trigonal Te in P3121, +2% biaxial strain in the (0001) plane by WC → computed band gap 0.3 eV [experimental value: Te (P3121): band gap 0.34 eV (at 10 K, by optical absorption, on a single crystal)]
gallium phosphide GaP in R-3m, rhombohedral by HSE06 → computed smallest direct gap 1.934 eV [experimental value: GaP (phase not stated): smallest direct gap 2.88 eV (77 K)]
TaMoSe4 in P-3m1 by rev-vdW-DF2 → density of states within about 0.4 eV of the Fermi level 0.352 states/eV per atom
BeSeO4 in I-4, tetragonal, on the lattice of BeSO4 by MACE-MPA-0 (machine-learned potential) → shear modulus (Hill average) 33.51 GPa, Young's modulus (Hill average) 83.28 GPa, elastic constant C11 97.23 GPa, elastic constant C12 6.17 GPa, elastic constant C13 49.69 GPa, elastic constant C33 101.2 GPa
lithium fluoride Li2F in P-3m1, trigonal, -0.8% uniaxial strain along [11-20] by PET-OMAD-S (machine-learned potential) → energy relative to the unstrained cell 0.188 meV/atom, uniaxial stress, positive in tension -0.665 GPa
indium gallium aluminum phosphide In3GaAl3P7 in R3m, rhombohedral by PBEsol → volume 22 Å³ per atom
cubic perovskite PbSnO3 in Pm-3m, cubic by HSEsol → computed smallest direct gap 3.637 eV [experimental value: PbSnO3 (Fd-3m): band gap 2.8 eV (powder, UV-vis diffuse reflectance)]
intermetallic AuAg in Pm, monoclinic, +0.75% shear strain between [010] and [001] by PBEsol → computed band gap 0.0 eV
vanadium tungsten nitride V2WN3 in P-62c, hexagonal by r2SCAN → volume 9 Å³ per atom
tantalum oxide Ta2O5 in I4/mmm, tetragonal, at 10 GPa by PBEsol → volume 18 Å³ per atom [experimental value: Ta2O5 (Pmmm) at ambient pressure: volume 12.73 Å³/atom (diffraction)]
Si2N2O in Cmc2_1, orthorhombic, -2% biaxial strain in the (001) plane by LDA → energy relative to the unstrained cell 9.057 meV/atom, mean in-plane stress, positive in tension -5.886 GPa
bcc Fe by rev-vdW-DF2 → elastic Debye temperature 500.4 K [experimental value: Debye temperature 464 K (single crystal, from elastic constants, from literature single-crystal elastic constants)]